Task: estimate the perturbation theory (r2SCAN) result for Bi2S3 (bismuth sulfide) [Pnma, No. 62].
Answer: electronic dielectric constant supplied to AMSET 11.9

Q: What does r2SCAN give for Mg2GeSiN4 [Pmn21]?
A: The net magnetic moment μ is 0.0 μ_B/atom.

Q: What does r2SCAN give for PrNiIn4 [Cmcm, No. 63] (remark: 4f moments left out)?
A: The net magnetic moment μ is 0.0 μ_B/atom.

Task: estimate the r2SCAN with the gap of HSE06, with independent particles result for CaBi2Ta2O9 [Cmc21].
Answer: k_film(248 nm) 0.13 and refractive index n of the film at 248 nm 2.99

Task: estimate the HSE06 result for Hg3(AsO4)2 (mercury(II) arsenate) [Cmce, No. 64].
Answer: net magnetic moment μ 0.0 μ_B/atom

Q: What does AMSET without the carriers' screening of phonons (r2SCAN's bands fitted to HSE06's, with spin-orbit coupling) give for NaGaTe2 [I4/mcm, No. 140]?
A: The AMSET electron drift mobility at T = 600 K is 52 cm²/(V s), the AMSET-calculated power factor (PF) at 600 K, maximised over electron concentration is 4.2 μW/(cm K²), the Seebeck coefficient calculated with AMSET at 600 K and an electron concentration of 10¹⁹ cm⁻³ is -211 uV/K, the peak n-type ZT at 600 K with an assumed lattice thermal conductivity is 0.20, the electron drift mobility along the second-best axis at T = 600 K from AMSET is 50 cm²/(V s) and the Fröhlich scattering rate for electrons in the pristine material at 600 K is 140.7 per ps.

Task: estimate the HSE06 result for tetragonal perovskite sodium tantalate.
Answer: calculated Eg^dir 4.27 eV
Experiment gives NaTaO3 (perovskite, Pnma) a band gap of 4.0 eV (powder, solid-state synthesis at 850 °C).

Task: estimate the r2SCAN result for Ca9In3O2 [P-3m1, No. 164].
Answer: ΔEf -1.2 eV per atom

Q: What does r2SCAN give for Sr3Al2As4 [C2/c, No. 15]?
A: The clamped-ion permittivity ε∞ computed with the r2SCAN functional is 8.02.

Q: What does r2SCAN+D4, from the optical spectrum give for HfAg3 [P4/nmm, No. 129]?
A: The Drude plasma frequency is 5.11 eV.

Task: estimate the HSE06 result for LuRhO3 perovskite.
Answer: calculated Eg^dir 2.77 eV and calculated band gap with SOC 2.71 eV
Measurements on it find a band gap of 2.2 eV (perovskite, approximate) and a band gap of 2.2 eV (perovskite, approximate value).

Task: estimate the HSE06 result for LiCuIn2Se4 [I-4, No. 82].
Answer: calculated Eg^dir 1.56 eV
Experiment gives LiCuIn2Se4 (alloy, I-42d) a band gap of 1.5 eV.